Simulation summary

r2SCAN predicts that chalcostibite CuSbS2 (space group Pnma) has a unit-cell parameter a of 6.083 Å, a unit-cell parameter b of 3.791 Å and a lattice constant c of 14.562 Å. Experiment gives CuSbS2 (Pnma) a = 6.018, b = 3.796, c = 14.495 Å (diffraction, on the paper's own axes). HSE06 gives tetragonal LaOCl a unit-cell parameter a of 4.113 Å and a lattice constant c of 6.946 Å. Experimentally, it has a = 4.119, c = 6.883 Å (298 K). PBEsol predicts that Ag6Mo10O33 (space group #2) (remark: it relaxed far from the starting structure) has a unit-cell parameter a of 7.498 Å, a unit-cell parameter b of 8.673 Å, a lattice constant c of 11.444 Å, an angle between the b and c axes of 73.64 degrees, a ∠(a, c) of 75.44 degrees and an angle between the a and b axes of 72.63 degrees. r2SCAN0 predicts that Sr(OH)2 (space group Pnma) has a unit-cell parameter a of 9.812 Å, a unit-cell parameter b of 3.904 Å and a lattice constant c of 6.027 Å. r2SCAN+U gives CuHg(SeO3)2 (space group #14) a unit-cell parameter a of 7.588 Å, a unit-cell parameter b of 10.456 Å, a lattice constant c of 7.494 Å and a ∠(a, c) of 94.76 degrees. AM05 gives Ca3Cr2Si3O12 (space group #230) a unit-cell parameter a of 11.995 Å. Measurements on it find a = 11.999 Å (garnet, 299 K, X-ray diffraction). rev-vdW-DF2 gives brunogeierite (Fe2GeO4) a unit-cell parameter a of 8.399 Å. When Fe2GeO4 (Fd-3m) is measured, a = 8.411 Å (spinel, normal spinel). B3LYP gives SrIn2O4 (space group Pnma) a unit-cell parameter a of 9.960 Å, a unit-cell parameter b of 3.303 Å and a lattice constant c of 11.624 Å. Measurements on it find a = 9.809, b = 3.265, c = 11.449 Å (diffraction, on the paper's own axes). r2SCAN+rVV10 predicts that 1T-ZrS2 has a unit-cell parameter a of 3.674 Å and a lattice constant c of 5.860 Å. Experiment gives it a = 3.66, c = 5.85 Å (C6 (CdI2 type), 298 K). vdW-DF3-opt2 gives KEuGeS4 (space group #4) a unit-cell parameter a of 6.657 Å, a unit-cell parameter b of 6.438 Å, a lattice constant c of 8.609 Å and a ∠(a, c) of 107.89 degrees. r2SCAN gives Be4B (space group P4/nmm) a unit-cell parameter a of 3.349 Å and a lattice constant c of 6.998 Å. Experiment gives it a = 3.38, c = 7.06 Å (295 K). SCAN gives β-Na2S2 a unit-cell parameter a of 4.427 Å and a lattice constant c of 10.163 Å. In the lab, it shows a = 4.494, c = 10.228 Å (X-ray rotation and powder photographs). HSEsol gives spinel ZnCo2O4 a unit-cell parameter a of 7.978 Å. In experiments on it, a = 8.047 Å (spinel). PBE predicts that B1 LaSb has a unit-cell parameter a of 6.549 Å. As measured, LaSb (Fm-3m) has a = 6.49 Å (rock salt). SCAN gives Bi6Cu3S10I (space group #62) a unit-cell parameter a of 17.589 Å, a unit-cell parameter b of 3.993 Å and a lattice constant c of 27.388 Å. Experimentally, it has a = 17.476, b = 4.008, c = 27.391 Å (296 K, diffraction, on the paper's own axes). optB88-vdW gives C14 ScFe2 a unit-cell parameter a of 4.874 Å and a lattice constant c of 8.003 Å. When ScFe2 (P63/mmc) is measured, a = 4.953, c = 8.093 Å (C14 MgZn2 type, polycrystal, X-ray diffraction). optB88-vdW gives orthorhombic SrPbO3 (space group Pnma) a unit-cell parameter a of 6.091 Å, a unit-cell parameter b of 8.423 Å and a lattice constant c of 5.921 Å. In experiments on SrPbO3 (Pnma), a = 5.964, b = 8.32, c = 5.86 Å (diffraction, on the paper's own axes). PBE0 gives calcite-type VBO3 a unit-cell parameter a of 4.610 Å and a lattice constant c of 14.567 Å. In the lab, it shows a = 4.573, c = 14.32 Å (diffraction). BLYP predicts that CaZn2N2 (space group #164) has a unit-cell parameter a of 3.511 Å and a lattice constant c of 6.156 Å. In experiments on CaZn2N2 (P-3m1), a = 3.464, c = 6.01 Å (powder X-ray diffraction). vdW-DF-cx predicts that NaV2O4 (space group C2/c) has a unit-cell parameter a of 12.005 Å, a unit-cell parameter b of 5.574 Å, a lattice constant c of 4.859 Å and a ∠(a, c) of 105.66 degrees. optB88-vdW predicts that K3NaSn3Se8 (space group P4/nbm) has a unit-cell parameter a of 8.147 Å and a lattice constant c of 13.822 Å. PBEsol gives La3LuSe6 (space group #58) a unit-cell parameter a of 14.527 Å, a unit-cell parameter b of 17.464 Å and a lattice constant c of 4.132 Å. In the lab, La3LuSe6 (Pnnm) shows a = 14.62, b = 17.574, c = 4.154 Å (193 K, diffraction, on the paper's own axes). r2SCAN-L predicts that BaHgS2 (space group Pmc21) has a unit-cell parameter a of 4.247 Å, a unit-cell parameter b of 14.461 Å and a lattice constant c of 7.385 Å. As measured, it has a = 4.217, b = 14.409, c = 7.335 Å (296 K, diffraction, on the paper's own axes). PBEsol predicts that Cu2MnAl Heusler alloy has a unit-cell parameter a of 5.845 Å. Measurements on it find a = 5.96 Å (bcc, 298 K). optB86b-vdW predicts that Co2FeGa (space group Fm-3m) has a unit-cell parameter a of 5.676 Å. As measured, it has a = 5.737 Å (298 K). MS2 predicts that cubic TiH2 has a unit-cell parameter a of 4.399 Å. When it is measured, a = 4.43 Å (δ hydride, face-centered cubic, stoichiometry close to TiH2). vdW-DF3-opt2 gives B1 SrTe a unit-cell parameter a of 6.640 Å. Measurements on it find a = 6.659 Å (powder, X-ray diffraction). r2SCAN0 gives Li2MoO3(TeO3) (space group P21/c) a unit-cell parameter a of 5.350 Å, a unit-cell parameter b of 12.995 Å, a lattice constant c of 8.372 Å and a ∠(a, c) of 124.50 degrees. HSE06 gives CsLaP4O12 (space group #4) a unit-cell parameter a of 7.276 Å, a unit-cell parameter b of 9.355 Å, a lattice constant c of 8.911 Å and a ∠(a, c) of 99.33 degrees. PBE0 predicts that Ba3MgTa2O9 (space group P-3m1) has a unit-cell parameter a of 5.773 Å and a lattice constant c of 7.095 Å. Measurements on it find a = 5.782, c = 7.067 Å (trigonal). revPBE gives B1 NaH a unit-cell parameter a of 4.918 Å. Experimentally, it has a = 4.89 Å (rock salt). rev-vdW-DF2 gives CsYTe3O8 (space group #148) a unit-cell parameter a of 7.346 Å and a lattice constant c of 29.036 Å. Experiment gives it a = 7.377, c = 28.933 Å (298 K, diffraction).